First-principles data

In4Al4P7As (Pm)
functional: r²SCAN
lattice constant a: 6.996 Å
lattice constant b: 4.033 Å
lattice constant c: 13.42 Å

HfIn2Se3 (P21/m, monoclinic), Pb(In) defect (6-fold site), sublattice concentration 1/8
functional: rev-vdW-DF2
calculated gap between filled and empty levels: 0.000 eV

SnCuRhTi (F-43m, cubic)
functional: HSE
remark: doubtful: it includes the strain energy of another functional's geometry
formation energy: -0.61 eV per atom

CoMo4Ta5 (P4/mmm, tetragonal)
functional: EAM (force field)
volume: 16.3 Å³ per atom

TiAgZn6 (P4/mmm), Al substituting for Zn (next to 2 Ag, 2 Ti and 8 Zn), 1 in 24
functional: HSE
density of states within about 0.4 eV of the Fermi level: 0.273 states/eV per atom

GaB2P3(100) slab (Imm2, orthorhombic), 6.7 Å slab
functional: HISS
ionization energy: 6.30 eV

Ir4Ba3Ge16 (Fmmm, orthorhombic), Vac(Ge)[0] defect (site 4 of 4), simulation box of 46 atoms
functional: r²SCAN
mean outward shift of the defect site's first shell of neighbours: 0.035 Å
largest shift of a host atom: 0.119 Å

TmSb (Fm-3m)
functional: r²SCAN
volume: 29.9 Å³ per atom
observed: volume = 28.14 Å³/atom (diffraction)

Pt3PdTe8 (C2/m), S substituting for Te (site 1 of 3), 1 in 24
functional: SG4
density of states within about 0.4 eV of the Fermi level: 0.414 states/eV per atom

Ca4Y3ScTe8 (R-3m), neutral Y interstitial, 32-atom cell, from the pure elements
functional: r²SCAN
formation energy: 2.77 eV

SrV2O6 (C2/m), (010) surface, 3.6 Å film
functional: r²SCAN
electron affinity: 4.41 eV

Ni5Pt3 (Cmmm, orthorhombic), Vac(Pt)[0] defect (next to 10 Ni and 2 Pt), 32-atom host supercell, Pt-rich regime
functional: PET-OMat-S (machine-learned potential)
formation energy: 1.75 eV

Hf2CN (R3m, rhombohedral), B(C) defect, sublattice concentration 1/7
functional: GGA-PBEsol
substitution energy: 1.46 eV

Ti8ZnSb2 (P-1), neutral Zn-on-Ti antisite (site 1 of 4), 33-atom cell
functional: r²SCAN
density of states within about 0.4 eV of the Fermi level: 1.002 states/eV per atom

TaTe2 (R3m), sheet, 1 layer
functional: rVV10
cleavage energy: 0.49 J/m²

Hf6PtSe2 (P-62m), (10-10) surface, 19.2 Å film
functional: SCAN+rVV10
work function: 3.89 eV

TiHf5N6 (R32, rhombohedral), B(i)[0] defect, simulation box of 48 atoms
functional: HSE
density of states within about 0.4 eV of the Fermi level: 0.221 states/eV per atom

Zr2Hf3SSe9 (Cm, monoclinic)
functional: rVV10
formation energy: -1.33 eV per atom

CrTe2I (C2/m), neutral I-on-Te antisite (next to 1 Cr and 2 Te), 24-atom cell
functional: r2SCAN+rVV10
remark: doubtful: the moment doesn't fit the electron count, so bands are partly filled on this k-mesh
net spin moment of the cell: 16.21 μB
largest spin moment on one atom: 3.322 μB

AuSiAs (P1), Bi substituting for Si (site 2 of 2), 1 in 12
functional: r²SCAN
lattice constant a: 4.847 Å
lattice constant b: 4.890 Å
lattice constant c: 6.286 Å
mean distance from the doped site to its 4 nearest neighbours: 2.683 Å
change in volume per atom: 2.660 %

NaAsS2(001) slab (C2/c, monoclinic), 13.7 Å slab
functional: GGA-PBEsol
ionization energy: 5.08 eV

MgZr3Ti2 (P4/mmm), neutral Ti vacancy, 24-atom cell
functional: optB88-vdW
density of states within about 0.4 eV of the Fermi level: 1.149 states/eV per atom

BaSbAs(11-20) slab (P3m1, trigonal), 9.6 Å slab
functional: rev-vdW-DF2
remark: doubtful: it includes the strain energy of another functional's geometry
surface energy: 0.46 J/m²

Sr4Mg3Ag, (110) film, about 11 Å thick (on the ordered crystal's own axes)
functional: r²SCAN
density of states within about 0.2 eV of the Fermi level: 0.922 states/eV per atom